Calculated properties

formula, symmetry, system, method, remark, result, experiment
amorphous Ta₂O₅ surface with an OH density of 4.7 nm⁻², -, "MoO2Br2 adsorbed, 1.27 nm² cell, gas at 10 Pa", transition-state theory on ωB97M-V//r2SCAN+rVV10, not checked against measurements; includes a surface proton's move; one patch of a glass that a learned potential made; the slab has a lower form, "common logarithm of the fraction of sites occupied by the intact molecule at equilibrium at 250 °C, disregarding reactions -1.7", -
gas-phase dissociative ionization e⁻ + Se(iPr) → Se⁺ + iPr + 2 e⁻, -, -, B2GP-PLYP-D3(BJ)//ωB97X-D3(BJ), not checked against measurements, minimum energy thermochemically required for the reaction at 0 K 12.13 eV, -
isolated neutral C–Ga diatomic system, -, "lowest electronic state found, spin-unrestricted", scalar-relativistic r2SCAN, -, ⟨S**2⟩ at r = 0.9 Å 0.76; ⟨S**2⟩ at r = 1 Å 0.75; ⟨S**2⟩ at r = 1.1 Å 0.76; ⟨S**2⟩ at r = 1.2 Å 0.76; ⟨S**2⟩ at r = 1.3 Å 0.82; ⟨S**2⟩ at r = 1.4 Å 0.91, -
gaseous HfF(OH)2, -, name: fluorodihydroxohafnium, CCSD(T)//ωB97X-D3(BJ), not checked against measurements, first vertical ionization energy 7.15 eV; adiabatic ionization energy (AIE) 6.93 eV; vertical electron affinity 0.67 eV; electron affinity E(optimized neutral) − E(optimized anion) 0.77 eV; E(neutral) − E(anion) at the anion's equilibrium geometry 1.28 eV, -
gas-phase elimination of atomic chlorine from SiOCl⁺ yielding SiO⁺, -, -, ωB97M-V//ωB97X-D3(BJ), not checked against measurements, dissociation energy D_0 3.99 eV, -
bixbyite indium sesquioxide, -, "Ag interstitial, in the lowest form on its migration path", hybrid DFT (HSE06), not checked against measurements, "P_min (q = +1, EF at VBM), lowest principal value of the elastic dipole tensor Pij (P > 0 for expansion) 13.5 eV; intermediate principal value of the elastic dipole tensor (positive = expansive) for charge state +1, Fermi level at the VBM 17.1 eV; largest eigenvalue of the defect force-dipole tensor at charge +1, with the Fermi level at the valence band edge (positive when the defect expands the lattice) 17.1 eV", -
InN, P63mc, "threading edge (a-type) dislocation, Burgers vector 1/3⟨11-20⟩, line along [0001], glide plane (1-100), lowest core structure found, dipole array with cores 19 Å apart", LAK on r2SCAN geometries, "not checked against measurements; a filled level lies in the conduction band, which a lone core would probably empty", E/L (core + elastic) 1.674 eV/Å, -
Ga, Cmce, axes a < c < b, DFT (r2SCAN), -, a 4.471 Å; unit cell dimension b 7.592 Å; length of lattice vector c 4.524 Å, "a = 4.511, b = 7.645, c = 4.517 Å (diffraction, on the paper's own axes)"